Computed values

Calculations on an In-on-Al substitution in rhombohedral AlMg [R-3m] (1 in every 16 substituted) with r2SCAN yield a N(E) within ~0.4 eV of E_F of 0.408 states/eV per atom. Calculations on an Al-on-Si substitution (site 2 of 2) in tetragonal ZrHfSi2O8 [I-4m2] (1 in every 6 substituted) with PBEsol yield an energy of substitution of 2.98 eV. With PBE, we obtain for the (11-20) facet of trigonal AlBNP [P3m1] (d_slab = 9.5 Å) a calculated lowest direct bandgap of 1.606 eV. With LDA, we obtain for a neutral Ga vacancy (site 3 of 4) in a sheet of Ga4In2SeS5 (36-site supercell) a work function Φ of 5.96 eV. With LDA, we obtain for the (1 0 0) facet of monoclinic Mn2SiGe [P2_1] (d_slab = 4.6 Å) a net spin moment of 1.09 Bohr magnetons per atom. Calculations on a freestanding sheet of Ge2TeSe with HSE06 yield an electron affinity of 3.19 eV. Calculations on trigonal Si2SnGe [P31m] with PET-OMat-S (machine-learned potential) yield a max. Γ phonon freq. (computed cell) of 432.2 cm-1 and a formation energy referenced to the P-6m2 phases of SiGe and SiSn of 11.26 meV per atom. With r2SCAN+rVV10, we obtain for Hf2GeSiO8 [I-4] a volume per atom of 10.0 Å³ per atom. With PBEsol, we obtain for GeBi2Sb2Te7 [P3m1] (remark: doubtful: it includes the strain energy of another functional's geometry) a formation enthalpy of -0.17 eV per atom. Calculations on the (1 1 0) facet of orthorhombic TiHfSi4 [F222] (d_slab = 8.4 Å) with optB88-vdW (remark: doubtful: it includes the strain energy of another functional's geometry) yield an E_surf of 2.27 J/m2. With PBEsol, we obtain for the (0001) facet of rhombohedral MoW4 [R-3m] (d_slab = 13.7 Å) an avg. NN distance r_NN of 2.628 Å, a slab thickness between the outermost nuclei of 12.21 Å and a shortest interatomic distance d_min of 2.484 Å. With HSEsol, we obtain for the (11-20) facet of rhombohedral Al2PAs [R3m] (d_slab = 9.9 Å) an ionisation energy of 5.99 eV. With PET-MAD-S 1.6 (machine-learned potential), we obtain for a neutral native S interstitial in orthorhombic Sb2SSeI2 [Pmn2_1] (24 atoms per supercell, pure elements as reference) (remark: doubtful: it includes the strain energy of another functional's geometry) a ΔE_f of 1.51 eV. With Stillinger-Weber (force field), we obtain for a sheet of WMoTe3S an E_mix (reference: WMoS4 and WMoTe4 sheets of the same type) of 23.27 meV per atom. Calculations on CdZn4Se5 [I-4m2] with PBEsol yield a calculated lowest direct bandgap of 0.992 eV. When Cd0.2Zn0.8Se (alloy, zincblende, F-43m) is measured, the band gap is 2.37 eV (film, 300 K, spectroscopic ellipsometry). Calculations on Pt substituting for Au in AuGa [Pnma] (12.5% Pt) with PBE yield a lattice parameter a of 6.167 Å, a unit cell dimension b of 3.662 Å, a lattice parameter c of 6.446 Å, a doped-site bond distance d_avg, averaged over the 10 nearest neighbours of 2.825 Å and a relative change in volume per atom of -1.777 %. With PW91, we obtain for the (1 0 0) facet of orthorhombic NbHfO4 [Pmmn] (d_slab = 5.4 Å) a work function Φ of 3.43 eV. Calculations on a neutral Mn-on-Co antisite defect in LiMgPdSn-type CoFeMnSi (32 atoms per supercell, pure elements as reference) with LDA yield a ΔE_f of 0.06 eV. Calculations on a freestanding sheet of rhombohedral molybdenum disulfide (1-layer) with PBE+D3(BJ) yield an ionisation energy of 5.89 eV. As measured, MoS2 (2H monolayer, P63/mmc) has an ionisation energy of 6.02 eV (monolayer, UPS). Calculations on the (11-20) facet of trigonal SnGe4Si [P3m1] (H-capped slab of thickness 6.1 Å) with r2SCAN yield an ionisation energy of 4.81 eV. With LDA, we obtain for an Al-on-Si substitution in trigonal Cu4Zr3Si2 [P31m] (1 in every 6 substituted) (remark: doubtful: it includes the strain energy of another functional's geometry) an energy of substitution of 1.15 eV. Calculations on the (1 0 0) facet of rutile titanium dioxide [P4_2/mnm] (d_slab = 7.0 Å) with WC yield a calculated band-gap energy of 2.10 eV. In the lab, bulk TiO2 (rutile, P42/mnm) shows a band gap of 3.0 eV. Calculations on the (100) surface of RbLiS [P4/nmm] (8.7 Å film) with HSE06@PBE yield a calculated lowest direct bandgap of 3.147 eV. Calculations on the (110) surface of NaBi [P4/mmm] (9.6 Å film) with r2SCAN (remark: doubtful: it includes the strain energy of another functional's geometry) yield an E_surf of 0.26 J/m2.